Computed values

Crystal	Space group	System	Theory	Calculated bandgap [eV]	measured
TiCoNiAl	P4/nmm	-	DFT (PBEsol)	0.0	-
V2RuIrRh8	C2/m	+3.6% shear strain between [100] and [010]	optB88-vdW	0.0	-
TaNb₂P₃	Immm	at 3 GPa	SCAN	0.0	-
Nb4Ni3Ir5	Pm	-	DFT (PBEsol)	0.0	-
Na2FeH4	I4/mmm	-	DFT-LDA	0.0	-
BaNb2O6	Pmma	-	B3LYP	3.6	BaNb2O6 (C2221): band gap = 3.84 eV (powder, diffuse reflectance)
ScW₅	C2/m	-	HISS	0.0	-
InGa₅P₂Sb₄	P3m1	on the lattice of InGa5P2As4	DFT (PBEsol)	0.0	-
Mo	P63/mmc	-	HSE06 hybrid DFT	0.0	Mo (phase not stated): band gap = 0 eV (a metal, no gap)
antiperovskite Ba3SnO	Pm-3m	+3.6% biaxial strain in the (110) plane	DFT-LDA	0.0	-
In₄Te₂SeS	R3m	-	HSE06+D3(BJ)	0.9	-
Hf₂SnGeO₈	I4̄m2	-	AM05	3.2	-